Within r²SCAN+rVV10, Li$_{3}$AlS$_{3}$ (Cc) is found to have an atomic volume of 17.8 Å³ per atom.

Within r2SCAN, ErCoB$_{4}$ (Pbam) (remark: 4f moments left out; the magnetic order is undecided) is found to have a maximum on-site magnetic moment of 0.33 μB, a spontaneous magnetization of 0.00 T, a magnitude of the spin polarization at the Fermi level of 0.0 % and an energy by which FM order is favored over the best competing order of 0.0 meV per magnetic atom.

TlAgO$_{2}$ (R-3m) was studied in r²SCAN+rVV10, where its ΔE$_{f}$ equals -0.58 eV per atom.

Within r2SCAN, CrRuO4 (I41md) is found to have a maximum on-site magnetic moment of 2.08 μB, a spontaneous magnetization of 0.00 T and a magnitude of the spin polarization at the Fermi level of 100 %.

MnCrF$_{6}$ (P-1) was studied in r2SCAN, where its maximum on-site magnetic moment equals 3.32 μB, its spontaneous magnetization equals 0.00 T and its energy by which FM order is favored over the best competing order equals -7 meV per magnetic atom.

CuZnBS3 (Cc) was studied in HSE06, where its theoretical energy band gap equals 2.90 eV.

Experimentally, Sn2P2O7 (phase not stated) has a density of 4.009 g/cm³ (amorphous powder). tin(II) diphosphate (I4$_{1}$md) was studied in r2SCAN, where its crystallographic density D$_{x}$ equals 1.57 g/cc, its formation energy with respect to competing phases equals 66 meV/atom and its cohesive energy (E$_{coh}$) equals 5.01 eV per atom.

Li3MgB2C2 (P3m1) was studied in r2SCAN, where its atomic volume equals 10.1 Å³ per atom.

FeCrO$_{4}$F (C2/c) was studied in r²SCAN+U, where its atomic volume equals 13.2 Å³ per atom.

Hg$_{6}$Ge$_{3}$S$_{11}$ (P1) was studied in r2SCAN, where its magnetic moment per atom equals 0.00 μ_B/atom.

Na$_{2}$OsTaO$_{6}$ (C2/m) was studied in r2SCAN, where its crystallographic density D$_{x}$ equals 7.44 g/cc, its cohesive energy (E$_{coh}$) equals 5.69 eV per atom and its Fermi-level density of states equals 0.061 per eV per atom.

Within r2SCAN, CsSrBi (Pnma) is found to have a crystallographic density D$_{x}$ of 5.11 g/cc, a formation energy with respect to competing phases of 19 meV/atom and a cohesive energy (E$_{coh}$) of 2.48 eV per atom.

Within r²SCAN+rVV10, K$_{2}$VCl$_{4}$F$_{2}$ (C2/m) is found to have a theoretical energy band gap of 1.23 eV.

Within HSEsol, Mg$_{3}$CdS$_{4}$ (P-43m) is found to have a magnetic moment per atom of 0.00 μ_B/atom.

ZrVC (P4/nmm) was studied in PBE, where its ΔE$_{f}$ equals -0.53 eV per atom.

Within r2SCAN, K$_{2}$NaAlH$_{5}$ (Cm) is found to have a ΔE$_{f}$ of -0.29 eV per atom.

Within r²SCAN+rVV10, caesium chromium tribromide (P2$_{1}$/c) is found to have a maximum on-site magnetic moment of 3.52 μB, a spontaneous magnetization of 0.00 T and an energy by which FM order is favored over the best competing order of -2 meV per magnetic atom.

Within r2SCAN, Sr$_{3}$Pd$_{2}$O$_{7}$ (I4/mmm) is found to have a maximum on-site magnetic moment of 0.12 μB, a spontaneous magnetization of 0.01 T, a magnitude of the spin polarization at the Fermi level of 0.0 % and an energy by which FM order is favored over the best competing order of 4 meV per magnetic atom.

Within r²SCAN+U, KBaMo$_{2}$O$_{6}$ (I-4m2) is found to have a crystallographic density D$_{x}$ of 5.95 g/cc.

In the lab, Ho2S3 (δ, P21/m) shows a density of 6.06 g/cm³. holmium sesquisulfide (Pnma) was studied in PBE, where its crystallographic density D$_{x}$ equals 6.63 g/cc and its formation energy with respect to competing phases equals 22 meV/atom.

Within r²SCAN+D4, AgNbSe2 (#186) is found to have a magnetic moment per atom of 0.00 μ_B/atom.

Within DD-r²SCANH with spin-orbit coupling, K2Cd(N3)4 (I-4) is found to have a theoretical energy band gap of 6.43 eV.

In the lab, FeS2 (Pnnm) shows a bulk modulus of 146.5 GPa (powder, high-pressure X-ray diffraction). marcasite FeS2 (Pnnm) (no spin) was studied in PBE, where its compression modulus equals 150 GPa.

Within r²SCAN linear response, mean field, Sr$_{3}$Fe$_{2}$O$_{5}$ (Immm) is found to have a mean-field Néel temperature T_N from linear-response theory of 513 K.